Calculated properties

| Crystal | Space group | Case | Theory | Remark | Result | experimental value |
|---|---|---|---|---|---|---|
| TeSe2 | - | free-standing 2D crystal | r2SCAN | - | electron affinity 5.13 eV | - |
| cubic Nb3Rh | Fm-3m | (110)-oriented surface, film thickness 4.5 Å | HISS+SOC | - | work function Φ 4.31 eV | - |
| Ta3Nb4Co6 | R-3m | (10-11) surface, 4.2 Å film | PBEsol | - | surface formation energy 3.12 J m-2 | - |
| orthorhombic InS | - | - | GW (G0W0 from PBE) | doubtful: the k-points may have missed a band edge, or a crossing of bands | theoretical maximum bandgap in the neighbourhood of the Fermi energy 1.780 eV; theoretical gap between the highest occupied and lowest unoccupied levels 1.780 eV | band gap 1.9 eV (single crystal, 300 K, optical measurements) |
| cubic Ba2EuReO6 | Fm-3m | (110)-oriented surface, film thickness 6.0 Å | HSE06 | not the ground state | maximum site-projected spin moment 6.655 Bohr magnetons | - |
| tetragonal Fe4Ir | I4/m | (110)-oriented surface, film thickness 4.6 Å | PBEsol | - | work function Φ 4.05 eV | - |
| hexagonal Ni7B3 | P63mc | neutral V_{Ni} defect (site 3 of 3), periodic cell with 40 atoms | r2SCAN-L | - | near-Fermi-level density of states (DOS, window half-width ≈ 0.4 eV) 0.585 states/eV per atom | - |
| trigonal MnPd2O6 | P-31m | - | TASK | - | electron effective mass m* 0.80 m0 | - |
| orthorhombic In4GaTe5 | Immm | (010)-oriented surface, film thickness 6.1 Å | PET-MAD-S 1.6 (machine-learned potential) | - | surface formation energy 0.18 J m-2 | - |
| hexagonal Ti2Al | P-62m | - | r2SCAN | - | lattice constant a 5.043 angstrom; cell length c 4.543 angstrom | - |
| CoGaSn | F-43m | Zn substituting for Ga, 1 in 8 | PBEsol | - | energy of substitution 0.38 eV | - |
| tetragonal Cu2CdSiS4 | I-42m | (100)-oriented surface, film thickness 5.4 Å | LDA | - | surface formation energy 0.97 J m-2 | - |
| tetragonal HfNb2CN2 | I4mm | F_{C} defect, substitution level 1/5 | BEEF-vdW | - | near-Fermi-level density of states (DOS, window half-width ≈ 0.4 eV) 0.357 states/eV per atom | - |
| rhombohedral SrB2MnO6 | R-3 | - | HSE06 | - | theoretical maximum bandgap in the neighbourhood of the Fermi energy 3.710 eV; theoretical gap between the highest occupied and lowest unoccupied levels 3.710 eV; maximum site-projected spin moment 2.766 Bohr magnetons | - |
| tetragonal Au2AgIn | I-4m2 | (100)-oriented surface, film thickness 6.1 Å | HSEsol+SOC | doubtful: it includes the strain energy of another functional's geometry | surface formation energy 1.14 J m-2 | - |
| rhombohedral NiAl6 | R-3 | - | r2SCAN | - | lattice constant a 7.293 angstrom; cell length c 6.713 angstrom; crystallographic density D_x 3.553 g/cm3; mean nearest-neighbour distance 2.662 angstrom; minimum interatomic distance 2.652 angstrom | - |
| AcLaS4 | - | (010) film, about 8 Å thick (on the ordered crystal's own axes), with Y for the outermost Ac | PBEsol | - | mean nearest-neighbour distance 2.517 angstrom; thickness d from the bottommost to the topmost atom 5.155 angstrom; separation between a replacement atom and the closest atom in the rest of the thin film 2.605 angstrom | - |
| orthorhombic TiV2Si6 | C222 | Cr_{V} defect, substitution level 1/8 | MS-B86bl | doubtful: it includes the strain energy of another functional's geometry | energy of substitution 0.79 eV | - |
| tetragonal Y4AuAl3 | P4/mmm | (110)-oriented surface, film thickness 5.0 Å | r2SCAN+SOC | doubtful | near-Fermi-level density of states (DOS, window half-width ≈ 0.2 eV) 0.760 states/eV per atom | - |
| NaCuZrTe3 | Pnma | (100) surface, 7.4 Å film | PBEsol | - | theoretical bandgap energy 0.00 eV | - |
| Mg2Zn6Se3STe4 | Fmm2 | - | SevenNet-l3i5 (machine-learned potential) | - | enthalpy of formation -0.70 eV per atom | - |
| orthorhombic La5Ru2Zn | Fmmm | neutral N_{i} defect, 32-site supercell, all Δμ = 0 relative to the elemental phases | MACE-MPA-0 (machine-learned potential) | - | defect formation energy -1.68 eV | - |
| monoclinic Cu2ZnGeSTe3 | Cm | - | r2SCAN+D3(BJ)-ATM | - | near-Fermi-level density of states (DOS, window half-width ≈ 0.4 eV) 0.109 states/eV per atom | - |
| monoclinic K2HgCl4 | C2/m | (001)-oriented surface, film thickness 20.6 Å | HSE06 | - | theoretical lowest direct bandgap 4.151 eV | - |